First-principles data

Compound & Space group & Case & Functional & Remark & Result & observed \\
\hline
SiSn & P3m1 & - & PBEsol & - & mass per unit volume 4.554 g/cm³; mean nearest-neighbour distance 2.517 Å; lattice constant a 4.203 Å; c 10.50 Å; average Sn-site bond length (4 nearest neighbors) 2.693 Å & - \\
BAlP2 & P-4m2 & +4.5% shear strain between [110] and [001] & PBEsol & without LO-TO splitting & maximum zone-center phonon frequency (no LO-TO splitting) 671 1/cm & - \\
RbAgCuBr4 & P4_2/mmc & (100) in-plane biaxial strain of +2%, no out-of-plane cell relaxation & PET-OMat-S (machine-learned potential) & - & energy difference ΔE with respect to the unstrained lattice 3.163 meV per atom; average in-plane stress (tensile positive) 0.654 GPa & - \\
In2AlN2Sb & Imm2 & - & PBE & - & computed electronic band gap 0.00 eV & - \\
Sc3PbC & Pm-3m & - & RPBE & - & near-Fermi-level density of states (DOS, window half-width ≈ 0.2 eV) 0.544 states/eV per atom; Voigt–Reuss–Hill shear modulus 72.54 GPa; Hill Young's modulus E_H 171.2 GPa; elastic modulus C11 189.8 GPa; elastic modulus C12 38.81 GPa; elastic modulus C44 70.64 GPa & - \\
ScZrTaV & Pmm2 & (001) biaxial strain, ε = +2.25% & PBE & - & volume 19.6 Å³ per atom & - \\
GeSb2S2Te2 & - & sheet, -1.6% biaxial strain in its plane & rVV10 & - & mean nearest-neighbour distance 2.819 Å; thickness t measured between outermost atomic centres 11.13 Å; shortest Sb–X distance (X in the first shell) 2.709 Å; maximum first-shell Sb–neighbour separation r_max 3.194 Å & - \\
CoPtNi & Imm2 & -0.75% [100] uniaxial strain & EAM (force field) & - & energy difference ΔE with respect to the unstrained lattice 0.316 meV per atom; uniaxial normal stress (compression negative) -1.173 GPa & - \\
SnRuAs2 & R3m & under 1 GPa & PBE & - & near-Fermi-level density of states (DOS, window half-width ≈ 0.2 eV) 0.636 states/eV per atom; mean carrier speed at the Fermi energy 4.552 10⁵ m/s & - \\
GeSe (germanium monoselenide) & - & 2D sheet & revTPSS & - & electron affinity (EA) 3.29 eV & - \\
WMoCo6 & P-6m2 & - & vdW-DF2 & - & magnetic moment per atom 0.23 μB/atom & - \\
SrTiO3 (STO) & Amm2 & (010) biaxial strain, ε = -2% & PBEsol & doubtful & energy difference ΔE with respect to the unstrained lattice 11.96 meV per atom; average in-plane stress (tensile positive) -8.342 GPa & - \\
Hg5S2SeTe2 & I4mm & - & MACE-MPA-0 (machine-learned potential) & - & volume 25.7 Å³ per atom & - \\
Au3Cu3Sn2 & Amm2 & +4.5% [100] uniaxial strain & r²SCAN+D3(BJ) & doubtful & energy difference ΔE with respect to the unstrained lattice 4.710 meV per atom & - \\
Li2PtGa & F-43m & - & PBE & - & lattice constant a 6.089 Å; mass per unit volume 8.198 g/cm³; mean nearest-neighbour distance 2.637 Å & a = 6.069 Å (diffraction) \\
In3GaP4 & Pmmm & - & PBEsol & - & lattice constant a 3.787 Å; unit-cell edge length b 3.806 Å; c 11.07 Å; mass per unit volume 5.601 g/cm³; mean nearest-neighbour distance 2.702 Å; shortest P–X distance (X in the first shell) 2.581 Å & - \\
BaSrZr2O6 & P4/mmm & -0.75% biaxial strain in the (001) plane & PBEsol & - & out-of-plane strain normal to (001) 0.370 % & - \\
InGa2AlS6 & R3 & - & PBE & doubtful: it includes the strain energy of another functional's geometry & formation energy from the elements -0.65 eV per atom & - \\
GeS (germanium monosulfide) & - & 2D sheet, in the GeSe lattice & r2SCAN & - & electron affinity (EA) 3.50 eV & - \\
InScN2 & P3m1 & - & PET-OMat-S (machine-learned potential) & - & Voigt–Reuss–Hill shear modulus 45.17 GPa; Hill Young's modulus E_H 120.6 GPa; elastic modulus C11 201.1 GPa; elastic modulus C12 102.8 GPa; elastic modulus C13 100.5 GPa; elastic modulus C33 126.2 GPa & - \\
Au3Bi3In2Sn & P3m1 & (0001) biaxial strain, ε = +2% & PBE & - & lattice constant a 4.922 Å; c 11.94 Å; mass per unit volume 10.38 g/cm³; mean nearest-neighbour distance 2.935 Å; shortest Au–X distance (X in the first shell) 2.816 Å; maximum first-shell Au–neighbour separation r_max 3.162 Å & - \\
ZnSnO3 & C2/m & +0.75% shear strain between [100] and [010] & MACE-MPA-0 (machine-learned potential) & - & energy difference ΔE with respect to the unstrained lattice 0.145 meV per atom; shear component of the stress tensor 0.486 GPa & - \\
NaLiS & P63/mmc & - & r2SCAN & - & elastic modulus C33 34.59 GPa; elastic modulus C44 26.05 GPa; Voigt-Reuss-Hill Poisson ratio ν_VRH 0.211; aggregate compressional wave velocity V_P 5.896 km/s; aggregate shear-wave velocity V_S 3.568 km/s; Debye temperature from elastic wave velocities 450.6 K & - \\
TiSiC2 & P63mc & - & PBE & - & formation energy from the elements -0.12 eV per atom & - \\